DFT results

| Crystal | Space group | lab value | Method | Result |
|---|---|---|---|---|
| FNaO5Ta3 | Immm, #71 | - | r²SCAN | formation enthalpy -2.75 eV per atom |
| Ga2S5Si | I222, #23 | - | r²SCAN+rVV10 | atomic volume 21.1 A^3/atom |
| Ge2MoO7 | P21/c | - | r²SCAN+rVV10 | magnetic moment per atom 0.00 Bohr magnetons per atom |
| Cu2NiS5W | Ibam, #72 | - | HSE06+D3 | magnetic moment per atom 0.00 Bohr magnetons per atom |
| Ni2O5Y2 | I4/mmm, #139 | - | r²SCAN+U | density 5.50 g/cm³; energy relative to competing phases 278 meV per atom |
| TiCrB3 | Cmcm | - | r²SCAN | largest atomic magnetic moment 1.38 μ_B; saturation magnetisation μ_0M_s 0.00 T; magnitude of the spin polarization at the Fermi level 0.00 %; energy by which FM order is favored over the best competing order -28 meV per magnetic atom |
| F7LaV | C2/c, #15 | - | r²SCAN+U+rVV10 | atomic volume 13.6 A^3/atom |
| CuKTe | P63/mmc, #194 | volume = 28.57 Å³/atom (diffraction) | optB86b-vdW | atomic volume 28.2 A^3/atom |